DFT results

We ran r2SCAN meta-GGA on CdHfO3 (cadmium hafnate) in #148 (on the lattice of ZnHfO3) and found that its conduction-band effective mass is 0.49 m_0. We ran rVV10 on C13H12N2O2 in #2 (at 2 GPa) and found that its V/N is 8.2 Å^3/atom. In the lab, C13H12N2O2 (P-1) at ambient pressure shows a volume of 10.06 Å³/atom (298 K, diffraction). When In4S2Se3Te in #6 is calculated with HLE17, the median optical transition energy is 4.180 eV. When Co2HfSi2 in #139 (+3% uniaxial strain along [110], other dimensions held) is calculated with vdW-DF, the near-Fermi-level density of states (DOS, window half-width ≈ 0.2 eV) is 0.596 states/eV per atom. We ran WC on Sc2CrCo3 in #166 and found that its near-Fermi-level density of states (DOS, window half-width ≈ 0.2 eV) is 0.811 states/eV per atom. When CaScSb2 in #139 is calculated with r2SCAN meta-GGA, the near-Fermi-level density of states (DOS, window half-width ≈ 0.2 eV) is 0.716 states/eV per atom. When ZrNbSi2Bi2 in #99 (+1.2% uniaxial strain along [001]) is calculated with GGA-PBEsol, the calculated energy gap is 0.00 eV. When Ag3GeS4 in #31 (-2% uniaxial strain along [001]) is calculated with GGA-PBEsol, the near-Fermi-level density of states (DOS, window half-width ≈ 0.4 eV) is 0.575 states/eV per atom, the energy difference ΔE with respect to the unstrained lattice is 1.897 meV/atom and the uniaxial tensile stress (negative in compression) is -1.321 GPa. We ran DFT-LDA on HfZr2STe5 in Cm (+1% biaxial strain in the (001) plane) and found that its near-Fermi-level density of states (DOS, window half-width ≈ 0.2 eV) is 0.248 states/eV per atom. We ran r2SCAN meta-GGA on In4GaP2As3 in Cm and found that its cell length a is 21.86 Å, its unit-cell parameter b is 4.189 Å, its c-axis lattice parameter is 5.925 Å, its D_calc is 5.186 g/cc, its avg. NN distance rNN is 2.520 Å and its ∠(a, c) of the conventional cell is 105.7 degrees. We ran r2SCAN meta-GGA on Y5Mo2Se12 in #12 and found that its mean radius of the first coordination shell around the selenium site is 2.772 Å. When Y2Ni2CGe2 in #12 (at 8 GPa) is calculated with GGA-PBEsol, the near-Fermi-level density of states (DOS, window half-width ≈ 0.2 eV) is 0.713 states/eV per atom. We ran HSE12s on C16H4Cl4N4 in #2 (at 0.5 GPa) and found that its calculated Eg^dir is 2.298 eV. When Mn2Co3NiAu2N in #42 (-0.75% biaxial strain in the (001) plane) is calculated with HSE06 hybrid DFT, the magnetization M is 1.60 μB per atom. We ran PET-OMat-S (machine-learned potential) on Na2CeN2 in #164 and found that its elastic stiffness constant C44 is 40.48 GPa, its Poisson's ratio (Voigt–Reuss–Hill average) is 0.209, its isotropic aggregate VP is 4.754 km s⁻¹, its isotropic aggregate VS is 2.884 km s⁻¹ and its θD^el is 377.4 K. When InCuTiCl6 in P312 (-0.75% biaxial strain in the (0001) plane) is calculated with HSE06 hybrid DFT, the V/N is 27.5 Å^3/atom. When HfRu5Al4 in #123 (at 5 GPa) is calculated with PET-OMat-S (machine-learned potential), the V/N is 14.0 Å^3/atom. We ran r2SCAN meta-GGA on Ba2TiNbO6 in #123 and found that its D_calc is 6.381 g/cc, its avg. NN distance rNN is 2.182 Å, its cell length a is 4.054 Å, its c-axis lattice parameter is 8.097 Å and its average of the 6 shortest interatomic distances from the Nb site is 2.026 Å. We ran GGA-PBEsol on AgTlVF6 in F-43m and found that its formation energy per atom is -2.19 eV/atom. When BaFeRhO6 in #149 is calculated with GGA-PBEsol (remark: doubtful; without LO-TO splitting), the highest optical phonon frequency at Γ is 658 cm^-1. When Pt5Ag in #65 is calculated with rVV10 (remark: doubtful: it includes the strain energy of another functional's geometry), the formation energy per atom is 0.04 eV/atom. We ran GGA-PBEsol on BAl6P6Sb in R3m and found that its calculated energy gap is 0.00 eV. When ZnSnO3 in Amm2 is calculated with WC, the calculated Eg^dir is 0.379 eV. As measured, ZnSnO3 (R-3) has an optical gap of 3.7 eV (at an unstated temperature, by optical absorption). We ran GGA-PBEsol on LaCo4Si in #65 and found that its formation energy per atom is -0.28 eV/atom. When BaRhSeO6 in #149 is calculated with PBEsol+DMFT, the calculated energy gap is 0.31 eV. We ran GGA-PBEsol on Sn4C2AsSe in #187 and found that its formation energy per atom is 0.56 eV/atom. We ran GGA-PBEsol on SrCaY4O8 in #38 (-2.4% biaxial strain in the (001) plane) and found that its calculated energy gap is 2.92 eV. When Ga5P2As3 in I-4m2 (on the lattice of In5P2As3) is calculated with r2SCAN meta-GGA, the avg. NN distance rNN is 2.604 Å and the average of the 4 shortest interatomic distances from the Ga site is 2.610 Å. We ran r2SCAN+D3(BJ) on BaSrBi4O8 in #8 and found that its V/N is 18.5 Å^3/atom. We ran r2SCAN meta-GGA on ZnPtAg3 in #8 and found that its formation energy per atom is -0.07 eV/atom. We ran TM on C16H12N2O8PtS4 in P-1 and found that its calculated Eg^dir is 1.185 eV. We ran GGA-PBEsol on Sc4ZrFe5 in #123 (at 6 GPa) and found that its magnetization M is 0.20 μB per atom.